Q: What does PET-MAD-S 1.6+D3(BJ) (machine-learned potential) give for KrF3 (P21/c, #14)?
A: The V/N is 17 Å³ per atom.

In experiments on C14H16Cu2N8S4 (P-1) at ambient pressure, the volume is 11.05 Å³/atom (100 K, diffraction).
Task: estimate the rVV10 result for C14H16Cu2N8S4 (P-1, #2) (at 1.5 GPa).
Answer: V/N 10 Å³ per atom

Q: What does HISS give for TiNb15 (Pm-3m, #221) (+1.6% biaxial strain in the (110) plane)?
A: The V/N is 18 Å³ per atom.

Task: estimate the DFT-HSE06 result for Nb2Mn3Pd (P63/mmc, #194).
Answer: V/N 14 Å³ per atom

Task: estimate the HSE12s result for Pd3Ni3GeSi5 (P4mm, #99) (-1.2% uniaxial strain along [110]).
Answer: V/N 13 Å³ per atom

Task: estimate the LAK result for Ba5Sb2OTe (P4/mmm).
Answer: V/N 40 Å³ per atom

Task: estimate the rev-vdW-DF2 result for InNbS3 (P21/m, #11) (+0.5% biaxial strain in the (100) plane).
Answer: V/N 20 Å³ per atom

Q: What does PET-OMat-S (machine-learned potential) give for AuZn5 (P21/m, #11) (-2.25% biaxial strain in the (010) plane)?
A: The V/N is 15 Å³ per atom.

Task: estimate the DFT (LDA) result for Pb2SeS (P4/mmm, #123) (-0.75% biaxial strain in the (001) plane).
Answer: V/N 26 Å³ per atom

Measurements on BaTiO3 (R3m) find a volume of 12.84 Å³/atom (diffraction).
Task: estimate the DFT-r2SCAN result for BaTiO3 (P3m1, #156).
Answer: V/N 14 Å³ per atom

Task: estimate the PET-OMat-S (machine-learned potential) result for W2Au (I4/mmm, #139).
Answer: V/N 17 Å³ per atom

Task: estimate the vdW-DF3-opt1 result for Zn2HgN6F6 (C2/m) (remark: doubtful: the cell isn't fully relaxed).
Answer: V/N 15 Å³ per atom

Q: What does DFT-PBEsol give for Ag2HgGeSe2Te2 (Ama2, #40) (remark: doubtful: it relaxed to a cell whose proportions differ from the given one's by over 8%)?
A: The V/N is 29 Å³ per atom.

Task: estimate the DFT-r2SCAN result for BaCa3Te4 (Cmmm, #65).
Answer: V/N 35 Å³ per atom

Q: What does MACE-MPA-0 (machine-learned potential) give for Sn4PbHgSe6 (C2/m, #12)?
A: The V/N is 27 Å³ per atom.

Task: estimate the MACE-MPA-0 (machine-learned potential) result for Sc3AlTe6 (R-3).
Answer: V/N 30 Å³ per atom

Q: What does BEEF-vdW give for CaPtAl4Ge2 (R-3m)?
A: The V/N is 20 Å³ per atom.

Q: What does DFT-PBEsol give for CsClF2 (P63/mmc, #194)?
A: The V/N is 29 Å³ per atom.

Q: What does MACE-MPA-0 (machine-learned potential) give for La2CoAuC (P4/mmm, #123)?
A: The V/N is 21 Å³ per atom.

Task: estimate the r2SCAN+SOC result for MgZrF6 (P4/mmm, #123).
Answer: V/N 17 Å³ per atom

Q: What does DFT-PBEsol give for Ga2Al2AsSb3 (Pmm2, #25) (Pmm2 order)?
A: The V/N is 27 Å³ per atom.

Task: estimate the rSCAN result for zinc-blende SnGe.
Answer: V/N 29 Å³ per atom

Task: estimate the DFT-PBEsol result for Ti2V2C3 (R3m, #160) (+1% biaxial strain in the (0001) plane).
Answer: V/N 11 Å³ per atom

Task: estimate the DFT-PBEsol result for UCo2Ni2Sn (Imm2, #44) (+1.2% biaxial strain in the (100) plane).
Answer: V/N 14 Å³ per atom